{"compound": "Tl2CuGaO3", "space_group": "Cm", "method": "HSE06+D3", "computed band gap [eV]": 2.22}
{"compound": "ScY3O6", "space_group": "Ia-3, #206", "method": "r2SCAN", "computed band gap [eV]": 4.33}
{"compound": "Yb3KSi5", "space_group": "Cmcm, #63", "method": "r²SCAN+rVV10", "computed band gap [eV]": 0.00}
{"compound": "CuTlO", "space_group": "I-4m2, #119", "method": "HSE06", "computed band gap [eV]": 1.37}
{"compound": "PbK2P4O12", "space_group": "I-4, #82", "method": "HSE06", "computed band gap [eV]": 6.65}
{"compound": "Pd4CaCsAs4", "space_group": "P4/mmm, #123", "method": "PBE", "computed band gap [eV]": 0.00}
{"compound": "molybdic oxide", "space_group": "Ama2, #40", "experimental value": "MoO3 (α, orthorhombic, Pnma): optical gap = 3.1 eV (powder, 298 K, approximate, UV-Vis diffuse reflectance)", "method": "r²SCAN+rVV10", "computed band gap [eV]": 1.84}
{"compound": "double perovskite YNaCs2Br6", "method": "HSE06", "computed band gap [eV]": 5.47}
{"compound": "ReTaO6", "space_group": "P21, #4", "method": "HSE06", "computed band gap [eV]": 2.48}
{"compound": "cubic disodium molybdate", "experimental value": "optical gap = 4.57 eV (absorption edge from [F(R)hv]^2 plot, UV-Vis diffuse reflectance)", "method": "GW (G0W0@r²SCAN)", "computed band gap [eV]": 7.47}
{"compound": "V2Ta2BaO11", "space_group": "R-3m, #166", "experimental value": "band gap = 2.36 eV (powder, UV-vis diffuse reflectance)", "method": "r2SCAN", "computed band gap [eV]": 3.08}
{"compound": "BaGe2H", "space_group": "P3m1", "method": "r²SCAN+rVV10", "computed band gap [eV]": 0.00}
{"compound": "Ca2P2Se6", "space_group": "R-3", "method": "r2SCAN", "computed band gap [eV]": 2.70}
{"compound": "rubidium aluminate", "space_group": "Fd-3m, #227", "method": "GW (G0W0@r²SCAN)", "computed band gap [eV]": 6.57}
{"compound": "half-Heusler titanium nickel stannide", "space_group": "F-43m, #216", "method": "r²SCAN+rVV10", "computed band gap [eV]": 0.55}
{"compound": "GaAgP2S6", "space_group": "C2, #5", "method": "optB86b-vdW", "computed band gap [eV]": 0.86}
{"compound": "LaKO2", "space_group": "R-3m, #166", "method": "HSE06", "computed band gap [eV]": 5.23}
{"compound": "B2SeS2", "space_group": "I41md", "method": "HSE06", "computed band gap [eV]": 3.00}
{"compound": "Y2GeI2", "space_group": "R-3m, #166", "method": "DD-r²SCANH with spin-orbit coupling", "computed band gap [eV]": 0.58}
{"compound": "Ca2P2F13Cl", "space_group": "P-1, #2", "method": "HSE06", "computed band gap [eV]": 7.45}
{"compound": "zinc(II) oxide", "experimental value": "band gap = 3.4 eV (298 K)", "method": "HSE06", "computed band gap [eV]": 2.55}
{"compound": "Pb7AgI16", "space_group": "C2/m, #12", "method": "HSE06", "computed band gap [eV]": 0.44}
{"compound": "TcV", "space_group": "Pm-3m, #221", "method": "PBE", "computed band gap [eV]": 0.00}
{"compound": "Al2MgSiO6", "space_group": "R3, #146", "method": "r2SCAN", "computed band gap [eV]": 6.77}